DFT results

compound  symmetry  system  method  remark  result  expt.
KTlPbO2  No. 12  -  r2SCAN+rVV10  -  bulk modulus B 37 GPa  -
EuTaO2N  No. 51  -  r²SCAN  -  G 110 GPa; E-modulus 280 GPa  -
silver copper sulfide (AgCuS)  No. 12  -  the learned potential PET-MAD, at its own relaxed structure and not DFT's  -  equilibrium volume V_0 from a machine-learned potential 17.44 Å^3/atom; formation energy calculated with a machine-learned force field (MLFF) -0.118 eV per atom; energy relative to competing phases (MLIP) 65 meV per atom  AgCuS (Pmc21): volume = 17.58 Å³/atom (13 K, diffraction)
lithium superoxide (LiO2)  No. 166  -  r²SCAN  the magnetic order is undecided  net spin moment 0.00 μB per atom  -
LaFeO2  R-3m  -  r2SCAN+U  -  heat of formation -2.43 eV per atom  -
hafnium oxydifluoride (HfOF2)  No. 62  -  r2SCANh  -  calculated lowest direct bandgap 6.92 eV; calculated E_gap with SO coupling 6.83 eV; ρ_calc 7.67 g/cc; decomposition energy ΔE_d (compound minus competing phases) 67 meV per atom  -
cesium tetraiodocadmate (Cs2CdI4)  No. 36  -  r2SCAN+rVV10  -  volume 52.3 Å^3/atom  Cs2CdI4 (P21/m): volume = 48.51 Å³/atom (diffraction)
NbTeSe  No. 59  -  r2SCAN+D4  -  heat of formation -0.77 eV per atom  -
sodium tetrafluorobromate(III) (NaBrF4)  No. 140  -  HSE06  -  calculated lowest direct bandgap 4.85 eV  -
MnScO3  No. 62  -  r2SCAN+U  -  largest local moment 3.32 Bohr magnetons; net magnetization 0.91 T; E(lowest non-FM order) − E(FM) 3 meV per magnetic atom  MnScO3 (hexagonal, P63cm): ordered moment = 4 μB (for Mn, 4.2 K, approximate)
diindium triselenide (In2Se3)  No. 164  -  r2SCAN+rVV10  -  heat of formation -0.65 eV per atom  In2Se3 (hexagonal): formation enthalpy = -0.676 eV/atom
Ta2MoRh  No. 225  -  r²SCAN  -  net spin moment 0.00 μB per atom  -
ScNi2In(110) surface  No. 225  spin-paired calculation  r²SCAN  -  surface energy per unit area 1.44 J/m2  -
BaSr2F6  Immm  -  PBE0  -  heat of formation -4.08 eV per atom  -
Ti2Co2GeSb  No. 122  -  PBE  -  ρ_calc 6.99 g/cc; decomposition energy ΔE_d (compound minus competing phases) 81 meV per atom; cohesive energy E_c 5.06 eV per atom; D(E_F) 1.48 per eV per atom  -
LiAuSe  No. 63  -  r2SCAN+rVV10  -  ρ_calc 7.21 g/cc; decomposition energy ΔE_d (compound minus competing phases) 96 meV per atom; cohesive energy E_c 3.36 eV per atom  -
KVCl3  No. 2  -  r2SCAN+rVV10  -  net spin moment 0.00 μB per atom  -
Ba3Lu2WO9  No. 164  -  r2SCANh  -  calculated lowest direct bandgap 3.59 eV; calculated E_gap with SO coupling 3.43 eV; ρ_calc 8.08 g/cc; decomposition energy ΔE_d (compound minus competing phases) -27 meV per atom  -
Ca2MnCuSi2  No. 129  -  r²SCAN  -  ρ_calc 3.54 g/cc; decomposition energy ΔE_d (compound minus competing phases) 3 meV per atom; cohesive energy E_c 3.92 eV per atom; D(E_F) 0.28 per eV per atom  -
YPt2Ga  No. 62  -  PBE  -  net spin moment 0.00 μB per atom  -
NiO  Fm-3m  element: Ni  PBEsol+U+V  -  mean U_LR 7.51 eV; average intersite interaction V with the ligands from linear-response theory 0.69 eV; d-orbital contribution to the valence band maximum from PBEsol+U+V 15 %  -
LiPt2  No. 227  -  LDA  -  net spin moment 0.00 μB per atom  -
Mn5O6  No. 12  -  r²SCAN  -  heat of formation -1.97 eV per atom  -
Th2Cd  I4/mcm  -  r2SCAN+rVV10  -  ρ_calc 10.90 g/cc; cohesive energy E_c 4.81 eV per atom; D(E_F) 1.005 per eV per atom  -
lithium fluoroborate (LiBF4)  No. 88  -  HSE06  -  calculated energy band gap 10.97 eV  -
Pd3Bi2S2  I213  -  r2SCAN+rVV10  -  ρ_calc 9.20 g/cc; decomposition energy ΔE_d (compound minus competing phases) 1 meV per atom; cohesive energy E_c 3.91 eV per atom; D(E_F) 0.22 per eV per atom  -
SrPtGe  No. 62  -  PBE  -  net spin moment 0.00 μB per atom  -
GeIBr2  No. 12  -  r2SCAN+rVV10  -  net spin moment 0.00 μB per atom  -
LuMn2B2  No. 139  -  PBE  -  volume 11.3 Å^3/atom  -
potassium hexabromostannate (K2SnBr6)  No. 14  -  PBE  -  heat of formation -1.20 eV per atom  formation enthalpy = -1214 kJ/mol, or -1.398 eV per atom (at 298 K, by solution calorimetry)
PrMnO3  Pnma  -  r2SCAN+U fit to orders, Monte Carlo  -  Curie point from a fit to magnetic orderings 424 K  Curie temperature = 80 K (perovskite, off-stoichiometric, about 23% of Mn as Mn4+)
Li6GaSi  No. 166  -  a learned potential, on a structure that the potential relaxed and DFT didn't  -  V_MLIP (MLIP-relaxed geometry, not DFT-relaxed) 15.12 Å^3/atom; formation energy from a machine-learning potential on its own relaxed structure without DFT relaxation -0.212 eV per atom; ΔE_MLIP vs. competing phases (MLIP-relaxed, not DFT-relaxed) 56 meV per atom  -